First-principles data

Within r2SCAN, a substitutional Zn impurity at the Al site (ZnAl) in tetragonal AlIn2Zr3 [P4/mmm, tetragonal] (1/4 substitution) is found to have a substitutional energy of 0.48 eV.
rhombohedral Pt3ZnMgSi [R3m, rhombohedral] was studied in rev-vdW-DF2, where its calculated energy band gap equals 0.00 eV.
The (110) surface of tetragonal AlPdZr2 [P4/mmm, tetragonal] (film thickness 8.5 Å) was studied in HSE06, where its WF equals 3.81 eV.
The (10-10) surface of hexagonal Al3AuIr2Zr3 [P-62m, hexagonal] (film thickness 18.9 Å) was studied in HSE06, where its near-Fermi-level density of states (DOS, window half-width ≈ 0.2 eV) equals 0.320 states/eV per atom.
Within LDA, the (100) surface of tetragonal InAuNi2 [I-4m2, tetragonal] (film thickness 3.8 Å) is found to have a near-Fermi-level density of states (DOS, window half-width ≈ 0.2 eV) of 1.310 states/eV per atom, a spin polarisation of the electronic states near the Fermi level of -53.75 % and a largest local spin magnetic moment μ_spin of 0.363 Bohr magnetons.
Within HSE06, Sr4Mg2In6Al7Cd [P-42m] (far pair) is found to have a near-Fermi-level density of states (DOS, window half-width ≈ 0.4 eV) of 0.234 states/eV per atom.
Within PBEsol, the (100) surface of orthorhombic HgP2 [Pna21, orthorhombic] (film thickness 19.6 Å) is found to have a valence band maximum below the vacuum level of 4.83 eV.
Within LDA (VWN), γ-Ni31Si12 is found to have a near-Fermi-level density of states (DOS, window half-width ≈ 0.4 eV) of 0.681 states/eV per atom.
Within MACE-MPA-0 (machine-learned potential), ScFe3 [R-3m] is found to have an elastic stiffness c44 of 66.60 GPa and a Poisson's ratio (Voigt–Reuss–Hill average) of 0.261.
Within SevenNet-l3i5 (machine-learned potential), a neutral Ge-on-Pd antisite defect (GePd) in hexagonal PdNbGe [P-62m, hexagonal] (relative to the pure elements, supercell of 27 atoms) is found to have a defect formation enthalpy ΔHf of 1.21 eV.
monoclinic SnNbTaO6 [Cm, monoclinic] was studied in AM05 (remark: doubtful: it includes the strain energy of another functional's geometry), where its E_mix (ref. Ta2SnO6 and Nb2SnO6, both C2/m) equals -1.976 meV atom⁻¹.
triclinic PdCuTa10 [P-1, triclinic] was studied in r2SCAN, where its atomic volume equals 17.3 Å³ per atom.
monoclinic AlBa3Sb2SO8 [Cm, monoclinic] (middle pair) was studied in r2SCAN+SOC, where its near-Fermi-level density of states (DOS, window half-width ≈ 0.4 eV) equals 0.090 states/eV per atom.
A neutral As-on-Ga antisite defect (AsGa) (next to 2 As and 2 Sb) in orthorhombic Ga6PAs3Sb2 [C222, orthorhombic] (24-atom supercell) was studied in HSE06, where its calculated widest band gap in the vicinity of the Fermi level equals 0.363 eV and its calculated HOMO-LUMO energy gap ΔEHL equals 0.363 eV.
orthorhombic Al2PAs [C222, orthorhombic] was studied in HSE06, where its calculated widest band gap in the vicinity of the Fermi level equals 2.123 eV and its calculated HOMO-LUMO energy gap ΔEHL equals 2.123 eV.
Within PBEsol, the (110) surface of tetragonal BiZrHf [I4mm, tetragonal] (film thickness 10.6 Å) is found to have a WF of 3.84 eV.
Within SevenNet-l3i5 (machine-learned potential), the (10-10) surface of trigonal Co4WTa [P-3m1, trigonal] (film thickness 12.1 Å) is found to have a surface energy σ of 2.38 J/m2.
A (010)-oriented film of LaAcS4 (thickness ≈ 8 Å, indices referred to the ordered cell, Sc substituted for the outermost Ac) was studied in SOGGA, where its conduction band minimum below the vacuum level equals 3.61 eV.
monoclinic Hg2Ba4AsP3 [Cm, monoclinic] was studied in r2SCAN, where its atomic volume equals 31.3 Å³ per atom.
A-type lanthanum sesquioxide was studied in SevenNet-0 (machine-learned potential), where its atomic volume equals 16.6 Å³ per atom. In experiments on La2O3 (Ia-3), the volume is 18.62 Å³/atom (diffraction).
A substitutional Nb impurity at the Y site (NbY) in hexagonal yttrium sesquioxide [P-3m1, trigonal] (1/18 substitution) was studied in DD-RSH-CAM, where its calculated HOMO-LUMO energy gap ΔEHL equals 3.797 eV, its net μ_spin per cell equals 2 Bohr magnetons and its largest local spin magnetic moment μ_spin equals 1.211 Bohr magnetons.
Within HISS, the (001) surface of cubic manganese fluorotitanate (MnTiF6) [Fm-3m, cubic] (film thickness 15.8 Å) is found to have a largest local spin magnetic moment μ_spin of 4.471 Bohr magnetons.
Bi substituting for W (4-fold site) in La2W3O12 [C2/c] (1 in 6) was studied in TM, where its net μ_spin per cell equals 1 Bohr magnetons and its largest local spin magnetic moment μ_spin equals 0.186 Bohr magnetons.
A substitutional P impurity at the Se site (PSe) (site 1 of 2) in monoclinic Ga2Ag2Se3Te [C2, monoclinic] (1/12 substitution) was studied in r2SCAN, where its substitutional energy equals 1.44 eV.
tetragonal Ca2Ru4B2Sn3Si [I4mm, tetragonal] was studied in LDA, where its enthalpy of formation equals -0.41 eV/atom.
Within HSE06, hexagonal Al6Cu4CaSr [P6/mmm, hexagonal] (remark: doubtful: it includes the strain energy of another functional's geometry) is found to have an E_mix (ref. SrCu2Al3 and CaCu2Al3, both P6/mmm) of 1.899 meV atom⁻¹.
tetragonal Al4CuMo [P4/mmm, tetragonal] was studied in HSE06 (remark: doubtful: it includes the strain energy of another functional's geometry), where its enthalpy of formation equals 0.10 eV/atom.
The (100) surface of tetragonal Cu3CoTi4 [I4mm, tetragonal] (film thickness 6.4 Å) was studied in HSE06 (remark: doubtful: it includes the strain energy of another functional's geometry), where its surface energy σ equals 1.91 J/m2.
tetragonal Ru5NbTa2Ti2 [P4/mmm, tetragonal] was studied in HISS, where its near-Fermi-level density of states (DOS, window half-width ≈ 0.2 eV) equals 0.294 states/eV per atom.
The (0001) surface of hexagonal Cu3YMg3 [P63/m, hexagonal] (film thickness 6.5 Å) was studied in LDA, where its WF equals 3.37 eV.
A substitutional Rh impurity at the Sn site (RhSn) in stannite-type copper zinc tin selenide (1/4 substitution) was studied in PBEsol, where its calculated HOMO-LUMO energy gap ΔEHL equals 0.000 eV.
The (001) surface of BeTlCl3 [C2/m] (10.5 Å film) was studied in r2SCAN, where its surface energy σ equals 0.06 J/m2.